DFT results

## Br6 Cs1 Ge1 Sb1 (P312, #149)
LDA results
remark: without LO-TO splitting
highest-frequency Γ mode without LO–TO splitting: 201 1/cm

## Fe8 Mo1 (I4/mmm, #139)
PET-OMat-S (machine-learned potential) results
lowest ω_opt(Γ) (< 0 if imaginary): 134.8 1/cm

## Mg3Cu3Ge (R-3m)
mBEEF results
V/N: 16 A^3/atom

## calcium thioaluminate (CaAl2S4) (R-3m, #166)
vdW-DF3-opt2 results
bulk modulus: 41 GPa

## PtTe2 (P-3m1), -0.5% uniaxial strain along [11-20]
PET-OMat-S (machine-learned potential) results
V/N: 26 A^3/atom
experiment: unstrained PtTe2 (P-3m1): volume 24.43 Å³/atom (diffraction)

## TiWNiAl (F-43m)
r²SCAN results
remark: doubtful
ρ(300 K): 90 μΩ·cm

## Co3 Te4 V1 (P-43m, #215)
LDA results
lowest ω_opt(Γ) (< 0 if imaginary): 70.98 1/cm

## Ca2 N1 Sb1 Sr1 (P4/mmm, #123)
PBEsol results
Hill shear modulus: 48.16 GPa
isotropic Young's modulus in the Voigt–Reuss–Hill (VRH) scheme: 113.1 GPa
elastic modulus C11: 124.2 GPa
elastic modulus C12: 33.17 GPa
elastic modulus C13: 19.82 GPa

## KNa2SbSe3S (Cm)
r2SCANh results
theoretical band-gap energy: 2.2 eV

## hcp copper
LDA results
density of states N(E) averaged over approximately EF ± 0.2 eV: 0.311 states/eV per atom
mean Fermi velocity ⟨vF⟩: 10.21 10⁵ m/s

## Fe1 Pt2 (C2/m, #12)
HSEsol results
density of states N(E) averaged over approximately EF ± 0.4 eV: 0.419 states/eV per atom
spin polarization P close to the Fermi level: -28.69 %
largest on-site spin moment: 3.509 μ_B

## Cd2 Mg1 O6 W1 (R3, #146), at 2.5 GPa
r2SCAN+D3(BJ)-ATM results
average high-frequency dielectric constant: 4.927
isotropically averaged refractive index n(λ → ∞): 2.220
optical anisotropy Δn (ne − no): -0.031

## As5 In6 Sb1 (Cm, #8)
r²SCAN results
lowest ω_opt(Γ) (< 0 if imaginary): 36.55 1/cm

## F1 Mg1 O2 Sb1 (P21/m, #11)
vdW-DF results
theoretical direct gap Eg,dir: 3.622 eV

## Al1 Co2 Hf1 (I4/mmm, #139)
vdW-DF results
density of states N(E) averaged over approximately EF ± 0.4 eV: 0.528 states/eV per atom
spin polarization P close to the Fermi level: 35.81 %
largest on-site spin moment: 0.560 μ_B

## In1 K1 S1 (P21/m, #11), +3% biaxial strain in the (001) plane
PBEsol results
lowest ω_opt(Γ) (< 0 if imaginary): 47.85 1/cm
average high-frequency dielectric constant: 6.910
isotropically averaged refractive index n(λ → ∞): 2.629

## YPdSn (P-62m)
PBEsol results
elastic modulus C33: 125.8 GPa
elastic modulus C44: 62.33 GPa
VRH Poisson's ratio: 0.310
vL (polycrystal): 4.511 km/s
vt (polycrystal): 2.365 km/s
ΘD (elastic): 284.9 K

## orthorhombic SrCuO2
PBEsol+DMFT results
largest long-lived d-shell local moment in the paramagnetic state: 0.794 μ_B
maximum equal-time d-shell moment: 0.922 μ_B

## Ag1 Br6 Cs2 La1 (Fm-3m, #225)
HSE06 results
theoretical direct gap Eg,dir: 5.148 eV

## In2 S2 Se2 Zn1 (C2, #5)
SevenNet-0 (machine-learned potential) results
bulk modulus: 29 GPa

## Ag2 Ca1 Mg2 (I4/mmm, #139)
HSE06 results
theoretical band-gap energy: 0.0 eV

## titanium monoxide (TiO) (P-62m, #189), -2.4% biaxial strain in the (10-10) plane
r²SCAN results
density of states N(E) averaged over approximately EF ± 0.2 eV: 0.107 states/eV per atom
total energy per atom referenced to zero strain: 18.07 meV/atom
average in-plane stress (tensile positive): -11.99 GPa

## FePt2In (P4/mmm)
SOGGA results
remark: not the ground state
magnetic moment per atom: 0.8 μB/atom

## Be1 Cu1 Ga1 Se3 (Cm, #8)
PBEsol results
remark: doubtful
harmonic average of the effective mass of holes over crystal directions: 0.289 m₀